Computed values

tetragonal MgZnO<sub>2</sub> (space group P4/mmm), point defect N<sub>O</sub> (next to 4 Mg and 2 Zn), 1 in 16 by DFT (r2SCAN) -> calculated widest gap near the Fermi level 1.463 eV, calculated gap between filled and empty levels 0.358 eV; vs measured: MgZnO2 (alloy, P63mc): band gap 4.5 eV (film)
C15 ZrV<sub>2</sub> (space group Fd-3m), point defect Ru<sub>V</sub>, 1 in 16 by DFT (LDA) (remark: doubtful) -> density of states within about 0.4 eV of the Fermi level 1.495 states/eV per atom